Calculated properties

Within r2SCAN meta-GGA, La2YAgS5 (Cmc21, #36) is found to have a r2SCAN band gap without spin-orbit coupling of 0.53 eV.
Within r2SCAN meta-GGA, KPaI6 (C2/m, #12) is found to have a r2SCAN band gap without spin-orbit coupling of 1.48 eV.
ordered Hg0.5Zn0.5S (R3m, #160) was studied in r2SCAN meta-GGA, where its r2SCAN band gap without spin-orbit coupling equals 0.79 eV.
Within r2SCAN meta-GGA, CaPb2SnSe4 (P2/m, #10) is found to have a r2SCAN band gap without spin-orbit coupling of 0.31 eV.
Ag6Br5F (P3m1, #156) was studied in r2SCAN meta-GGA, where its r2SCAN band gap without spin-orbit coupling equals 0.86 eV.
Ba2HfSnO6 (Fm-3m) was studied in r2SCAN meta-GGA, where its r2SCAN band gap without spin-orbit coupling equals 4.85 eV.
Within r2SCAN meta-GGA, C30H24N4 (P-1) is found to have a r2SCAN band gap without spin-orbit coupling of 2.25 eV.
GaZrF5 (P21/c, #14) was studied in r2SCAN meta-GGA, where its r2SCAN band gap without spin-orbit coupling equals 3.57 eV.
C12H14CdI2N2 (C2/c, #15) was studied in r2SCAN meta-GGA, where its r2SCAN band gap without spin-orbit coupling equals 3.66 eV.
Hf2ON2 (P1, #1) was studied in r2SCAN meta-GGA, where its r2SCAN band gap without spin-orbit coupling equals 2.46 eV.
LiTl2AgF8 (P-1, #2) was studied in r2SCAN meta-GGA, where its r2SCAN band gap without spin-orbit coupling equals 0.09 eV.
Within r2SCAN meta-GGA, C16H16N2OS (P-1, #2) is found to have a r2SCAN band gap without spin-orbit coupling of 2.56 eV.
Within r2SCAN meta-GGA, C6H12O6 (P21) is found to have a r2SCAN band gap without spin-orbit coupling of 6.11 eV.
Within r2SCAN meta-GGA, RbMgHF2 (P4/mmm) is found to have a r2SCAN band gap without spin-orbit coupling of 6.23 eV.
Cs2ZnS2 (Ibam, #72) was studied in r2SCAN meta-GGA, where its r2SCAN band gap without spin-orbit coupling equals 3.32 eV.
Within r2SCAN meta-GGA, FrBeF3 (Pnma) is found to have a r2SCAN band gap without spin-orbit coupling of 7.03 eV.
Hf3N4 (C2/m) was studied in r2SCAN meta-GGA, where its r2SCAN band gap without spin-orbit coupling equals 1.30 eV. Measurements on Hf3N4 (I-43d) find a band gap of 2.05 eV (soft X-ray absorption and emission spectroscopy).
chalcopyrite CuInS2 (I-42d, #122) was studied in r2SCAN meta-GGA, where its r2SCAN band gap without spin-orbit coupling equals 0.36 eV. Experiment gives it a band gap of 1.55 eV (chalcopyrite, single crystal, optical absorption).
Within r2SCAN meta-GGA, KCu2ICl2 (P21/m, #11) is found to have a r2SCAN band gap without spin-orbit coupling of 2.52 eV.
Rb4InI5 (I4, #79) was studied in r2SCAN meta-GGA, where its r2SCAN band gap without spin-orbit coupling equals 3.14 eV.
AlTaO4 (C2/m, #12) was studied in r2SCAN meta-GGA, where its r2SCAN band gap without spin-orbit coupling equals 4.67 eV.
Mg2RhO2(BO3) (Pbam) was studied in r2SCAN meta-GGA, where its r2SCAN band gap without spin-orbit coupling equals 1.93 eV.
Within r2SCAN meta-GGA, LaTaN2S (P4mm, #99) is found to have a r2SCAN band gap without spin-orbit coupling of 1.08 eV.
Cs2TlRh3F12 (R-3m) was studied in r2SCAN meta-GGA, where its r2SCAN band gap without spin-orbit coupling equals 1.30 eV.
As2S3 (C2/m, #12) was studied in r2SCAN meta-GGA, where its r2SCAN band gap without spin-orbit coupling equals 0.98 eV. When As2S3 (amorphous) is measured, the optical gap is 2.32 eV (298 K, Tauc gap).
Within r2SCAN meta-GGA, La4Zn3O9 (Pnma) is found to have a r2SCAN band gap without spin-orbit coupling of 2.27 eV.
RaLa2PdO5 (P4/mbm, #127) was studied in r2SCAN meta-GGA, where its r2SCAN band gap without spin-orbit coupling equals 2.73 eV.
Within r2SCAN meta-GGA, Cs2Pt(CO3)2 (C2/m) is found to have a r2SCAN band gap without spin-orbit coupling of 1.72 eV.
Within r2SCAN meta-GGA, In2HfI2Br4 (C2/m, #12) is found to have a r2SCAN band gap without spin-orbit coupling of 2.41 eV.
NaSrNb2O6F (I-4m2, #119) was studied in r2SCAN meta-GGA, where its r2SCAN band gap without spin-orbit coupling equals 2.38 eV.
ScInO2Cl2 (Pmm2, #25) was studied in r2SCAN meta-GGA, where its r2SCAN band gap without spin-orbit coupling equals 3.86 eV.
RbNaZn2Sb2 (P-3m1) was studied in r2SCAN meta-GGA, where its r2SCAN band gap without spin-orbit coupling equals 1.02 eV.